First-principles data

At the r2SCAN-L level, purple plague (AuAl2) (Fm-3m) (ε_biax = -1.2% in the (001) plane) shows a density of electronic states g(E) within roughly 0.2 eV on either side of the Fermi level of 0.307 states/eV per atom, a mean magnitude of the group velocity on the Fermi surface of 10.62 10⁵ m/s, a strain energy Es of 1.804 meV/atom and an average in-plane stress (tensile positive) of -1.248 GPa. At the RS-DDH level, Ca2InSbO6 (C2/m) (-0.8% biaxial strain in the (100) plane) shows a theoretical band gap Eg of 4.73 eV. Experimentally, unstrained Ca2InSbO6 (P21/c) has a band gap of 4.5 eV (powder, diffuse reflectance). According to PET-MAD-S 1.6 (machine-learned potential), ordered Ga0.75Al0.25P0.25As0.75 (Amm2) has a V/N of 22.2 A^3/atom. At the r2SCAN+D3(BJ)-ATM level, BeS2 (Pa-3) shows a static k value of 20.8. According to PBEsol, WAlO4 (C2/m) has a V/N of 9.9 A^3/atom. In the lab, it shows a volume of 9.78 Å³/atom (diffraction). According to AM05, ordered InSb0.75P0.25 (Cm) (remark: doubtful: it includes the strain energy of another functional's geometry) has a ΔEf of -0.08 eV per atom. According to PET-MAD-S 1.6 (machine-learned potential), ordered LaIrGe0.5Si0.5 (P4mm) has a bulk elastic modulus of 55 GPa. According to PBEsol, BaAg4La (F-43m) has an isotropically averaged Drude plasma energy of 3.175 eV, a ⟨ρλ⟩ (orientational average) of 15.21 10⁻¹⁶ Ω m², a VRH Poisson's ratio of 0.409, a longitudinal wave speed cL in a polycrystal of 3.013 km/s, a transverse sound velocity vt of the polycrystalline aggregate of 1.183 km/s and a θD from elastic constants of 139.9 K. According to PBEsol, LaBiAl2O6 (Imm2) (uniaxial strain ∥ [100]: +1.5%) has a V/N of 10.9 A^3/atom. According to HSE06, Sc3NiCu2 (Cmmm) (ε_biax = -1.5% in the (001) plane) has a density of electronic states g(E) within roughly 0.2 eV on either side of the Fermi level of 0.518 states/eV per atom and an average in-plane stress (tensile positive) of -2.373 GPa. According to HSE06, HfV2C3 (P-3m1) has a density of electronic states g(E) within roughly 0.2 eV on either side of the Fermi level of 0.260 states/eV per atom. At the PET-MAD-S 1.6 (machine-learned potential) level, FrAgF5 (C2/m) (ε_biax = +1% in the (010) plane) (remark: without LO-TO splitting) shows a highest-frequency Γ mode without LO–TO splitting of 609 1/cm. According to HLE16, Lu2AsPO8 (I-4m2) has a conduction-band effective mass of 0.85 m_0. At the HSE06 level, ZnAl (R-3m) shows a density of electronic states g(E) within roughly 0.2 eV on either side of the Fermi level of 0.257 states/eV per atom. At the PBEsol level, AcHgO6I (P312) (ε_biax = +1.5% in the (0001) plane) shows a theoretical band gap Eg of 1.37 eV. At the PET-OMAD-S (machine-learned potential) level, CsNa2Au3Bi2 (R-3m) shows a V/N of 29.6 A^3/atom. At the HSE06 level, Zn4Cu (I4/mmm) shows a density of electronic states g(E) within roughly 0.2 eV on either side of the Fermi level of 0.250 states/eV per atom. At the optPBE-vdW level, CsRb3Br8 (Cm) shows a ΔEf of -1.51 eV per atom. According to HSE12, MgMnPt2 (Pmmm) (at 3 GPa) has a theoretical band gap Eg of 0.00 eV. According to r2SCAN, Ba2AuAlO4 (P4/mmm) has a ΔEf of -2.57 eV per atom. According to PBEsol, ordered In0.75Ga0.25P0.5Sb0.5 (Cm) (at 1 GPa) has a V/N of 27.7 A^3/atom. According to PET-MAD-S 1.6 (machine-learned potential), InAl2P2As (P3m1) has a V/N of 23.0 A^3/atom. At the HSE06+D3(BJ) level, ordered AuGaSe1.5Te0.5 (R3m) (using the Tl2Ga2Se3Te cell parameters) shows a theoretical band gap Eg of 0.00 eV. According to rVV10, GeSi8C (R3m) (at 8 GPa) has a density of electronic states g(E) within roughly 0.2 eV on either side of the Fermi level of 0.076 states/eV per atom.